When InBi2Te in P-1 is calculated with HISS, the density of states within about 0.4 eV of the Fermi level is 0.219 states/eV per atom.

We ran PBEsol on InLu₂Se in #166 and found that its theoretical band gap is 0.00 eV.

In experiments on unstrained AgAlS2 (I-42d), the band gap is 3.13 eV (single crystal, room-temperature gap). When chalcopyrite AgAlS2 in I-42d (+1% uniaxial strain along [001]) is calculated with DD-PBE0, the theoretical band gap is 3.38 eV.

We ran HSE06 on AlCsS₂ in #15 and found that its theoretical band gap is 4.53 eV.

In the lab, unstrained CO2 (cubic) shows a refractive index of 1.4 (at 589 nm, solid CO2). We ran r2SCAN+D3(BJ) on carbon dioxide in #5 (-3% biaxial (001) strain at constant perpendicular cell length) and found that its mean electronic relative permittivity is 2.720 and its long-wavelength refractive index (mean over directions) is 1.649.

We ran LDA on GaRuSr in #129 and found that its density of states within about 0.2 eV of the Fermi level is 0.742 states/eV per atom.

When Sr₄BaN₂S₂ in #12 is calculated with r2SCAN+SOC, the volume is 26.1 Å³/atom.

We ran r2SCAN on GaInMgO₄ in #160 (-2% isotropic strain within the (0001) plane) and found that its volume is 11.4 Å³/atom.

When BiSbSTe2 in Cm (-1% uniaxial strain along [010]) is calculated with HSE06+D3(BJ), the theoretical smallest direct gap is 0.832 eV.

We ran r2SCAN on LuCaNaH₆ in #174 (-1.5% biaxial (0001) strain at constant perpendicular cell length) and found that its mean distance to the nearest neighbour is 2.163 Å, its shortest distance from Na to its first shell of neighbours is 2.190 Å and its longest distance from Na to its first shell of neighbours is 2.190 Å.

We ran vdW-DF2 on 3R-niobium disulfide in #160 and found that its volume is 21.6 Å³/atom.

When In3AlP3Bi in R3m is calculated with PBEsol, the volume is 26.7 Å³/atom.